DFT results

LaCoNiP₂(100) (I4̄m2, no. 119) (t_film = 7.6 Å) was studied in BEEF-vdW, where its work function equals 4.05 eV. Within HSE06, neutral hydrogen at an interstitial site (Hᵢ) in Y₈PtSe₃S₄ (R3̄m, no. 166) (supercell size: 32 atoms) is found to have a density of states N(E) averaged over approximately EF ± 0.4 eV of 0.352 states/eV per atom. Within r2SCAN+rVV10, In₂GaAlSe₆(010) (C2/c, no. 15) (t_film = 8.2 Å) is found to have an E_vac − E_CBM of 5.03 eV. Within GGA-PBEsol, CaAs (P6̄2m, no. 189) is found to have a volume of 25.7 Å³/atom. Measurements on CaAs (P-62m) find a volume of 26.39 Å³/atom (diffraction).